Computed values

YIn3N4 (space group Pm-3m), neutral Y interstitial, 32-atom cell, from the pure elements by DFT-PBEsol (remark: doubtful) => formation enthalpy 2.8 eV
Mo2VCsO8 (space group No. 164) by DFT-PBEsol => atomic volume 18 Å^3/atom; vs measured: volume 18.45 Å³/atom (diffraction)